Computed values

formula, space group, case, method, result, experimental value
ZnAu₂SiTe₄, I4̄, -, HSE06, calculated minimum direct band gap 0.62 eV, -
molybdenum(IV) selenide, P6̄m2, -, HSE06, calculated minimum direct band gap 1.84 eV; calculated electronic band gap Eg with SOC included 1.37 eV, "MoSe2 (2H, P63/mmc): smallest direct gap 1.69 eV (single crystal, 77 K, A exciton series limit, E perpendicular to c, exciton absorption series); MoSe2 (P-6m2): optical gap 1.55 eV (film, 1 layer, photoluminescence peak)"
Tl4TiSnO6, Pmn21, -, r2SCAN+U, shear modulus 14 GPa; Young's modulus E 33 GPa, -
Ca₂SnGeO₆, R3, (0001) slab, r2SCAN, E_surf 0.94 J/m², -
FePd₄, I4/m, -, r2SCAN, density 11.01 g/cm^3; signed distance to the hull of all other phases (positive above) 26 meV atom⁻¹; E_coh 4.34 eV per atom; DOS(EF) 0.82 per eV per atom, -
CsZr₄O₄(AsO₄)₃, P4̄2m, (001) slab, r2SCAN, ionization energy 5.33 eV, -
CsMo₃O₉, P6/mmm, -, r2SCAN+rVV10, net spin moment 0.00 μ_B/atom, -
TbScSe₂, P3̄m1, (101̄0) slab, r2SCAN, E_surf 0.82 J/m², -